First-principles data

With r2SCAN, we obtain for ZrRh6Zn [P4/mmm] an RMS Fermi velocity vF,rms of 4.22 10⁵ m/s, an intraband plasma frequency for a-axis polarisation of 4.91 eV, an intraband plasma frequency for b-axis polarisation of 4.91 eV and a plasma energy along the c direction of 4.79 eV. Calculations on the (10-10) surface of Sc2Rh3Zn [P-3m1] with r2SCAN yield an E_surf of 2.01 J m⁻². With r2SCAN, we obtain for Sc3Rh4Hg [R-3m] a volume per atom of 16.4 Å3/atom. Calculations on AgCd2GaS4 [Pmn21] with r2SCAN+rVV10 yield a volume per atom of 23.1 Å3/atom. Experiment gives it a volume of 23.30 Å³/atom (293 K, diffraction). Calculations on the (11-2) surface of Sr2SiS4 [P21/m] with r2SCAN yield an E_surf of 0.44 J m⁻². With phonons at Γ and the response to a field (r2SCAN), we obtain for yttrium hafnate pyrochlore a static permittivity entered in the AMSET transport calculation of 35.9 and an effective PO phonon energy ħω_PO of 64 meV. Calculations on PaIn [P-6m2] with Eliashberg theory (on r2SCAN's linear response, with PBEsol's spin-orbit correction) yield a γ (r2SCAN, with SOC correction if any) of 7.59 mJ/(mol K²), an anisotropic Migdal–Eliashberg critical temperature Tc (r²SCAN, SOC-corrected where applicable) of 0.0 K, a λ of 0.30, an isotropic Eliashberg Tc of 0.0 K, a r2SCAN λ⟨ω²⟩ with spin-orbit correction where applied of 46 meV² and an ω_log (r2SCAN, with any SOC correction) of 11.3 meV. Calculations on MnPtZn2 [Pmmn] with r2SCAN yield a largest local moment of 3.92 Bohr magnetons, a magnetic polarization J of 0.00 T, a modulus of the electron spin polarization P(EF) of 0.00 % and a ferromagnetic stabilization energy relative to the lowest competing magnetic order of -27 meV per magnetic atom.